DFT results

Within optB86b-vdW, fcc Hf is found to have a density of states within about 0.2 eV of the Fermi level of 1.436 states/eV per atom and a mean Fermi velocity of 4.750 10⁵ m/s.
BiSbTe₃ (C2/m) was studied in DFT-PBEsol (remark: doubtful: it relaxed to a cell whose proportions differ from the given one's by over 8%), where its density of states within about 0.4 eV of the Fermi level equals 0.282 states/eV per atom.
Within DFT-r2SCAN, the VGe₂Sb(11-20) surface (R3m) (5.5 Å thick) is found to have a work function of 4.2 eV.
ordered LiBr₀.₂₅Cl₀.₇₅ (Pm-3m) was studied in DFT-PBEsol, where its highest zone-centre vibration of the computed cell equals 303.2 cm⁻¹ and its energy of mixing from LiCl and LiBr in the Fm-3m structure equals 12.27 meV/atom.
Within DFT-PBEsol, the (100) surface of HfTiN (Pmn21) (4.7 Å film) is found to have a density of states within about 0.2 eV of the Fermi level of 0.996 states/eV per atom.
the cubic ZrN(110) surface (8.1 Å thick) was studied in SevenNet-0 (machine-learned potential), where its surface energy equals 2.1 J/m².
Within PBE+D3(BJ), carbon on the nitrogen site (C_{N}) (site 2 of 2) in B₃N₂P (R32) (on 1 of 12 sublattice sites) is found to have a lattice constant a of 4.425 Å, a lattice constant c of 26.48 Å, a mean distance from the doped site to its 3 nearest neighbours of 1.496 Å and a change in volume per atom of 0.375 %.
Within MACE-MPA-0 (machine-learned potential), TaNbN2 (Pm) is found to have a shear modulus (Hill average) of 98.38 GPa, a Young's modulus (Hill average) of 269.6 GPa, a Poisson's ratio (Hill average) of 0.370, a longitudinal speed of sound in a polycrystal of 6.586 km/s, a transverse speed of sound in a polycrystal of 2.988 km/s and an elastic Debye temperature of 446.0 K.
Mn substituting for Fe in Fe (I4/mmm) (1 in 32) was studied in SevenNet-0 (machine-learned potential) (remark: doubtful), where its substitution energy equals -0.2 eV.
The (110) surface of MgTe (F-43m) (11.5 Å film) was studied in PBEsol+SOC, where its electron affinity equals 3.4 eV.
the ScCoTe(110) surface (F-43m) (4.2 Å thick) was studied in DFT-PBEsol, where its mean distance to the nearest neighbour equals 2.337 Å, its distance between the film's outermost nuclei equals 2.394 Å and its shortest distance between two atoms equals 2.232 Å.
Within DFT-PBEsol, the TiSnO₄(010) surface (Cmmm) (10.0 Å thick) is found to have an ionization energy of 7.2 eV.
Within r²SCAN+D3(BJ), fluorine on the oxygen site (F_{O}) (site 5 of 6) in MgSnO₂ (Cm) (on 1 of 16 sublattice sites) is found to have a net spin moment of the cell of 1 μB and a largest spin moment on one atom of 0.026 μB.
the orthorhombic MnP(001) surface (11.7 Å thick) was studied in DFT-PBE, where its mean distance to the nearest neighbour equals 2.271 Å, its distance between the film's outermost nuclei equals 10.94 Å and its shortest distance between two atoms equals 2.251 Å.
Strontium on the rubidium site (Sr_{Rb}) in RbO₃Cl (R3m) (14.3% Sr-doped) was studied in DFT-PBE, where its lattice constant a equals 5.940 Å, its lattice constant c equals 9.281 Å, its mean distance from the doped site to its 9 nearest neighbours equals 2.765 Å and its change in volume per atom equals -3.469 %.
Within DFT-r2SCAN, indium on the cadmium site (In_{Cd}) (site 4 of 4) in Cd₂HgTe₃ (Pm) (on 1 of 8 sublattice sites) is found to have a lattice constant a of 8.063 Å, a lattice constant b of 4.682 Å, a lattice constant c of 11.41 Å, a mean distance from the doped site to its 4 nearest neighbours of 2.871 Å and a change in volume per atom of 1.511 %.
Within DFT-PBE, W3ReO12 (P4/mmm) (remark: doubtful) is found to have a density of states within about 0.4 eV of the Fermi level of 0.116 states/eV per atom.
Within DFT-PBE, carbon on the nitrogen site (C_{N}) (next to 1 Ge and 3 Si) in GeSi₂N₄ (Imma) (on 1 of 16 sublattice sites) is found to have a calculated widest gap near the Fermi level of 1.302 eV and a calculated gap between filled and empty levels of 0.000 eV.
A neutral aluminum monovacancy (V_{Al}) (4-fold site) in RuCuAl₄ (R-3m) (supercell size: 24 atoms) was studied in DFT-PBEsol, where its density of states within about 0.4 eV of the Fermi level equals 0.448 states/eV per atom.
Within AM05, the YSc₂N₃(10-10) surface (P-3m1) (11.2 Å thick) (remark: doubtful: it includes the strain energy of another functional's geometry) is found to have a surface energy of 3.2 J/m².
Antimony on the selenium site (Sb_{Se}) (site 3 of 3) in ordered MoS₁.₂₅Se₀.₇₅ (P3m1) (on 1 of 9 sublattice sites) was studied in PBE+D3(BJ), where its lattice constant a equals 3.197 Å, its lattice constant c equals 24.72 Å, its mean distance from the doped site to its 3 nearest neighbours equals 2.776 Å and its change in volume per atom equals 0.421 %.
When AlGaO3 (alloy, R-3c) is measured, the band gap is 6.45 eV (film, XPS energy-loss onset). the AlGaO₃(11-20) surface (R3c) (9.7 Å thick) was studied in DFT-PBE, where its calculated smallest direct gap equals 2.369 eV.
the PtPb(10-10) surface (P6₃/mmc) (15.2 Å thick) was studied in DFT-PBE, where its density of states within about 0.2 eV of the Fermi level equals 0.614 states/eV per atom.
Si₂Sb₃AsO₁₄ (P3) was studied in SevenNet-0 (machine-learned potential), where its elastic Debye temperature equals 320.9 K.
Within rev-vdW-DF2, phosphorus on the carbon site (P_{C}) in rock-salt ZrC (on 1 of 16 sublattice sites) is found to have a density of states within about 0.4 eV of the Fermi level of 0.174 states/eV per atom.
Within DFT-PBEsol, gallium on the silicon site (Ga_{Si}) in PbSiGe₂ (P-4m2) (on 1 of 8 sublattice sites) is found to have a lattice constant a of 4.151 Å, a lattice constant c of 6.029 Å, a mean distance from the doped site to its 4 nearest neighbours of 2.486 Å and a change in volume per atom of 0.473 %.
rock-salt TiC (Fm-3m) was studied in DFT-r2SCAN, where its density of states within about 0.4 eV of the Fermi level equals 0.135 states/eV per atom.
Within DFT-PBE, a neutral In-on-As antisite in InGaPAs (R3m) (28-atom cell) (remark: doubtful: the moment doesn't fit the electron count, so bands are partly filled on this k-mesh) is found to have a net spin moment of the cell of 0.678 μB and a largest spin moment on one atom of 0.085 μB.
Within PET-OMat-S (machine-learned potential), magnesium on the cobalt site (Mg_{Co}) (6-fold site) in Co₃S₄ (I4₁/amd) (on 1 of 12 sublattice sites) (remark: doubtful: the cells may differ in a second way, such as a distortion that only some of them made, so their differences needn't come from the stated change) is found to have a substitution energy of -0.3 eV.
In experiments on CdIn2O4 (Fd-3m), the volume is 13.75 Å³/atom (diffraction). spinel CdIn₂O₄ was studied in SevenNet-0+D3(BJ) (machine-learned potential), where its volume equals 14 Å³ per atom.
the AgCu(110) surface (P4/nmm) (7.9 Å thick) was studied in DFT-r2SCAN, where its surface energy equals 1.2 J/m².
Within DFT-PBEsol, the (110) surface of chalcopyrite AgGaS2 (I-42d) (8.2 Å film) is found to have an electron affinity of 4.4 eV.